DFT results

PdZr₈ [No. 139] | r2SCAN | density of states within about 0.2 eV of the Fermi energy: 1.383 states/eV per atom | Voigt–Reuss–Hill shear modulus: 18.78 GPa | modulus of elasticity (Hill average): 53.00 GPa | elastic tensor component C11: 108.8 GPa | elastic tensor component C12: 102.0 GPa | elastic tensor component C13: 85.28 GPa
MoTa₅ [No. 164] | HSE06 | density of states within about 0.2 eV of the Fermi energy: 0.802 states/eV per atom | Voigt–Reuss–Hill shear modulus: 71.31 GPa | modulus of elasticity (Hill average): 192.5 GPa | elastic tensor component C11: 303.2 GPa | elastic tensor component C12: 179.6 GPa | elastic tensor component C13: 164.2 GPa
Cu₇Si [No. 225], ε_[110] = +1%, uniaxial | r²SCAN+rVV10 | density of states within about 0.2 eV of the Fermi energy: 0.257 states/eV per atom | strain energy: 0.604 meV atom⁻¹ | uniaxial stress (tension positive): 1.679 GPa
BiY₂O₂ [No. 139] | HSE06 | density of states within about 0.2 eV of the Fermi energy: 0.100 states/eV per atom
Zn₂Cd₂LaBa [No. 164] | mBEEF | density of states within about 0.2 eV of the Fermi energy: 0.882 states/eV per atom
GaHf₂C [No. 166] | r²SCAN+SOC | density of states within about 0.2 eV of the Fermi energy: 0.254 states/eV per atom | mean Fermi velocity ⟨vF⟩: 6.607 10⁵ m/s | ΔE (vs. P63/mmc phase): 20.19 meV atom⁻¹
HfNbCu [P4/nmm], on the lattice of HfMoCu | HSE12 | density of states within about 0.2 eV of the Fermi energy: 0.571 states/eV per atom
B20 MnSi [P213] | HSE06 | density of states within about 0.2 eV of the Fermi energy: 0.323 states/eV per atom | spin polarisation near the Fermi level: -24.66 % | largest atomic spin magnetic moment: 3.018 μB [expt.: ordered moment = 0.4 μB (for Mn, roughly, in the limit of 0 K)]
Au₅Ag₃ [No. 38] | HSE06 | density of states within about 0.2 eV of the Fermi energy: 0.262 states/eV per atom
PdCoNbSi₂ [No. 119] | r2SCAN | density of states within about 0.2 eV of the Fermi energy: 0.445 states/eV per atom | spin polarisation near the Fermi level: -11.12 % | largest atomic spin magnetic moment: 1.023 μB
AgInGa [Ima2] | LDA | density of states within about 0.2 eV of the Fermi energy: 0.375 states/eV per atom
La2GaAl2Ge [P-6m2], -0.5% biaxial strain in the (0001) plane | rev-vdW-DF2 | density of states within about 0.2 eV of the Fermi energy: 0.408 states/eV per atom | strain energy: 0.635 meV atom⁻¹ | mean biaxial stress (tension positive): -0.822 GPa